1. Cr₂CoGa in Fm3̄m: PET-OMat-S (machine-learned potential) (remark: without LO-TO splitting) top zone-centre optical mode 265 cm⁻¹
2. SiGe in P6̄m2, uniaxially strained by +1% along [112̄0]: Tersoff (force field) (remark: without LO-TO splitting) top zone-centre optical mode 501 cm⁻¹; vs experiment: Si0.5Ge0.5 (diamond-type random alloy, Fd-3m): highest zone-centre phonon = 490 cm⁻¹ (film, 300 K, Raman scattering)
3. PtAuIn₄ in R3̄m: DFT (PBE) (remark: without LO-TO splitting) top zone-centre optical mode 134 cm⁻¹
4. YAgOSe in R3m: SevenNet-0 (machine-learned potential) (remark: without LO-TO splitting) top zone-centre optical mode 290 cm⁻¹
5. ScCu₂GaO₄ in P3̄m1: DFT (PBEsol) (remark: without LO-TO splitting) top zone-centre optical mode 744 cm⁻¹
6. GeBiSbTe4 in R3m: DFT-LDA (remark: without LO-TO splitting) top zone-centre optical mode 177 cm⁻¹
7. AlB2-type ThAl₂, uniaxially strained by +1.2% along [0001]: DFT (PBEsol) (remark: without LO-TO splitting) top zone-centre optical mode 400 cm⁻¹
8. CsHg4As3 in P4/mmm: PET-MAD-S 1.6 (machine-learned potential) (remark: without LO-TO splitting) top zone-centre optical mode 135 cm⁻¹